Calculated properties

We ran r²SCAN on Hf10Rh4Zn [I4/mmm] and found that its compression modulus is 148 GPa.
We ran PBEsol on Nb2VN3 [P-3m1] and found that its compression modulus is 339 GPa.
When rock-salt PbSe [Fm-3m] is calculated with r²SCAN, the compression modulus is 52 GPa. In the lab, PbSe (Fm-3m) shows a bulk modulus of 47.9 GPa (rock salt, 298 K, high-pressure neutron powder diffraction).
We ran r²SCAN on monoclinic ZrTi3CrMn3Fe4 [Pm] and found that its compression modulus is 105 GPa.
When monoclinic LiNd2OsO6 [P21/c] is calculated with r²SCAN, the compression modulus is 123 GPa.
We ran r²SCAN+U on La2NiO4 [Cmce] and found that its compression modulus is 141 GPa.
When orthorhombic RaNdAgTe3 [Cmcm] is calculated with r²SCAN+rVV10, the compression modulus is 38 GPa.
We ran r²SCAN on orthorhombic ThIrCu [Pnma] and found that its compression modulus is 140 GPa.
When hexagonal Mn2FeB6 [P63/mmc] is calculated with r²SCAN, the compression modulus is 274 GPa.
When FeCoSi [F-43m] is calculated with r²SCAN, the compression modulus is 184 GPa.
We ran r²SCAN on monoclinic BaHg2(AsO4)2 [C2/m] and found that its compression modulus is 44 GPa.
We ran r²SCAN+rVV10 on rock-salt SnSb [Fm-3m] and found that its compression modulus is 61 GPa.
When Cu3Co9O16 [C222] is calculated with r²SCAN+U, the compression modulus is 212 GPa.
When hexagonal SrVO3 [P63/mmc] is calculated with r²SCAN, the compression modulus is 156 GPa.
We ran r²SCAN+rVV10 on 2H alpha-indium(III) selenide and found that its compression modulus is 35 GPa. Measurements on In2Se3 (beta' (monoclinic, layered), C2/m) find a bulk modulus of 41.7 GPa (powder, synchrotron XRD in diamond anvil cell).
When MgMoTeO6 [P21212] is calculated with r²SCAN+rVV10, the compression modulus is 68 GPa.